Simulation summary

With PBEsol, we obtain for SrHF (F-43m) ((001)-plane biaxial strain: -0.75%) (remark: without LO-TO splitting) a highest Γ-point phonon frequency of 844 cm-1.
Calculations on ordered Ge0.25Si0.75C (Pmm2) with PET-MAD-S 1.6 (machine-learned potential) (remark: without LO-TO splitting) yield a highest Γ-point phonon frequency of 842 cm-1.
Calculations on Mg2Sn2GeO8 (C2/m) with rigid-ion Morse (force field) (remark: without LO-TO splitting) yield a highest Γ-point phonon frequency of 811 cm-1.
With r2SCAN, we obtain for Ga2AlAs3 (Imm2) (remark: without LO-TO splitting) a highest Γ-point phonon frequency of 362 cm-1.
With SevenNet-l3i5 (machine-learned potential), we obtain for Pb3ZrTi2O9 (P4/mmm) (remark: without LO-TO splitting) a highest Γ-point phonon frequency of 709 cm-1.
With LDA, we obtain for a sheet of GeSe (+1% biaxial strain in its plane) (remark: without LO-TO splitting) a highest Γ-point phonon frequency of 240 cm-1.
With PBEsol, we obtain for TiSe (P63/mmc) (remark: without LO-TO splitting) a highest Γ-point phonon frequency of 266 cm-1.
Calculations on Sb2STe2 (R3m) (-0.5% biaxial strain in the (0001) plane) with PBE+D3(BJ) (remark: without LO-TO splitting) yield a highest Γ-point phonon frequency of 213 cm-1.
Calculations on GdSc3O6 (Cm) with MACE-MPA-0 (machine-learned potential) (remark: without LO-TO splitting) yield a highest Γ-point phonon frequency of 632 cm-1.
With PET-OMAD-S (machine-learned potential), we obtain for PdTe2 (P-3m1) (+3.38% shear, axes [1-100] and [0001]) (remark: without LO-TO splitting) a highest Γ-point phonon frequency of 182 cm-1.
Calculations on 3C-SiC (F-43m) (+1.5% biaxial strain in the (110) plane) with PBEsol (remark: without LO-TO splitting) yield a highest Γ-point phonon frequency of 774 cm-1. Measurements on unstrained SiC (3C (zinc blende), F-43m) find a highest zone-centre phonon of 797.5 cm⁻¹ (292 K, FTIR reflectance).
With GFN1-xTB (tight binding), we obtain for In6P5As (Cm) (remark: without LO-TO splitting) a highest Γ-point phonon frequency of 455 cm-1.